Formula	Symmetry	Case	Functional	Remark	Result	experimental value
FeB-type TiSi	Pnma	+1.2% biaxial strain in the (001) plane	DFT (PBEsol)	-	total energy per atom referenced to zero strain 3.972 meV/atom; mean in-plane stress (negative in compression) 3.833 GPa	-
ordered SnS0.5Se0.5	Pmc21, no. 26	-	DFT-LDA	-	average volume per atom 24.4 Å³/atom	-
chalcopyrite lithium aluminum telluride	-	-	PET-OMat-S (machine-learned potential)	-	average volume per atom 30.7 Å³/atom	-
Ni2SbBr	P-4m2, no. 115	-	DFT (PBEsol)	-	D_calc 6.682 g/cm3; avg. NN distance rNN 2.418 Å; lattice parameter a 3.374 Å; cell parameter along the c axis 6.963 Å; ⟨dNN⟩ (Sb site, 4-fold coordination) 2.438 Å	-
TaZrCN	R3m, no. 160	constrained to the TaNbCN lattice	DFT (PBEsol)	-	DOS within ~0.2 eV of EF 0.281 states/eV per atom; mean Fermi speed 8.032 10⁵ m/s	-
Si2CGe	I-42d, no. 122	-1.5% (100) biaxial strain	PBE0@PBE	doubtful: the step to a band edge, which was taken from another method's bands, may not hold here	calculated minimum direct energy gap 1.546 eV	-
ordered Ta0.6Nb0.4N	Amm2, no. 38	-	DFT (PBEsol)	-	average volume per atom 10.7 Å³/atom	-
WCrO6	P4/mmm, no. 123	-	MACE-MPA-0 (machine-learned potential)	-	VRH shear modulus G 86.87 GPa; E_Hill 215.0 GPa; elastic constant C11 420.3 GPa; elastic constant C12 28.54 GPa; elastic constant C13 6.42 GPa; elastic constant C33 318.6 GPa	-
NiSi	Pmmn	-4.5% uniaxial strain along [001]	DFT (PBEsol)	-	average volume per atom 11.1 Å³/atom	unstrained NiSi (Pnma): volume = 12.10 Å³/atom (diffraction)
Ge2GaSbTe5	R3m, no. 160	-	rev-vdW-DF2	-	D_calc 6.202 g/cm3; avg. NN distance rNN 2.892 Å; lattice parameter a 4.164 Å; cell parameter along the c axis 52.15 Å; ⟨dNN⟩ (Ga site, 6-fold coordination) 2.934 Å	-
B2 MgAu	-	-	WC	-	DOS within ~0.2 eV of EF 0.289 states/eV per atom; mean Fermi speed 13.35 10⁵ m/s	-
ordered In0.5Ga0.5Se	-	free-standing 2D crystal, uniaxially strained in-plane by +0.8%, normal to a shortest lattice vector	DFT (PBE)	doubtful	EA 4.46 eV	-
Cr3MnSi4	R3	+0.8% biaxial strain in the (0001) plane	MACE-MPA-0 (machine-learned potential)	-	total energy per atom referenced to zero strain 1.834 meV/atom; mean in-plane stress (negative in compression) 2.922 GPa	-
WMoSe2Te2	P-6m2, no. 187	-	MS2	-	calculated minimum direct energy gap 0.467 eV	-
scandium fluoride	Fm-3m, no. 225	-	DFT-LDA	-	average volume per atom 8.7 Å³/atom	ScF3 (Pm-3m): volume = 16.15 Å³/atom (300 K, diffraction)
RuNbMo2O10	P4mm, no. 99	-	optB88-vdW	-	DOS within ~0.4 eV of EF 0.305 states/eV per atom	-
AgFeC2O6	R-3, no. 148	-	PET-OMat-S (machine-learned potential)	not the ground state	VRH shear modulus G 31.12 GPa; E_Hill 82.35 GPa; elastic constant C11 169.9 GPa; elastic constant C12 60.57 GPa; elastic constant C13 48.44 GPa; elastic constant C33 86.95 GPa	-
GaAlB2N4	Imm2, no. 44	-	DFT-LDA	-	average volume per atom 11.0 Å³/atom	-
CSi7	P3m1, no. 156	-	DFT (PBEsol)	-	average volume per atom 17.5 Å³/atom	-
Mg3In2GeO8	Cm, no. 8	-	DFT (PBE)	-	calculated bandgap energy 1.93 eV	-
Al3N2As	P3m1, no. 156	-	r2SCAN meta-GGA	-	DOS within ~0.2 eV of EF 0.162 states/eV per atom	-
CoAgAl2	P4/mmm	-3.6% biaxial strain in the (001) plane, other dimensions held	DFT (PBEsol)	-	lowest q = 0 optical phonon frequency ν_opt (minus sign if imaginary) 107.3 cm-1	-
SiO2	I41/amd	-	DFT (PBEsol)	-	εs 8.9	SiO2 (amorphous): static permittivity = 3.9 (298 K)
MoAl2B2	Imm2, no. 44	-	DFT (PBE)	-	calculated bandgap energy 0.00 eV	-
Tb3Fe4Sn4	Fmm2, no. 42	-	DFT (PBE)	-	formation energy per atom -0.24 eV/atom	-
MoVS4	P-6m2, no. 187	+1% (0001) biaxial strain	DFT-LDA	-	average volume per atom 16.6 Å³/atom	-
wurtzite aluminum antimonide	-	-3% (0001) biaxial strain	DFT (PBE)	-	harmonic mean of the directional hole effective masses 0.211 m_0; total energy per atom referenced to zero strain 20.46 meV/atom; mean in-plane stress (negative in compression) -3.780 GPa	unstrained AlSb (zincblende, F-43m): hole mass = 0.4 m_e (300 K)
GaBNP	P3m1	at 1 GPa	rev-vdW-DF2	-	lattice parameter a 2.589 Å; cell parameter along the c axis 8.970 Å; D_calc 4.004 g/cm3; avg. NN distance rNN 2.042 Å; shortest center-to-vertex distance in the P coordination polyhedron 2.589 Å; d_max from P to its first coordination shell 2.760 Å	-
FeIrP	Amm2	-	MACE-MPA-0 (machine-learned potential)	-	lowest q = 0 optical phonon frequency ν_opt (minus sign if imaginary) 73.65 cm-1	-
cesium hexafluorotitanate	P-3m1, no. 164	+0.75% (0001) biaxial strain	PET-OMat-S+D3(BJ) (machine-learned potential)	-	average volume per atom 19.0 Å³/atom	unstrained Cs2TiF6 (P-3m1): volume = 18.59 Å³/atom (295 K, diffraction)
manganese diboride	P6/mmm, no. 191	-	DFT (PBE)	not the ground state	DOS within ~0.2 eV of EF 0.319 states/eV per atom; mean Fermi speed 4.769 10⁵ m/s; spin polarisation near the Fermi level 0.79 %; VRH shear modulus G 173.9 GPa; E_Hill 427.7 GPa; elastic constant C11 616.1 GPa	-
rock-salt HfC	Fm-3m	+0.5% uniaxial strain along [001]	AM05	-	average volume per atom 12.3 Å³/atom	-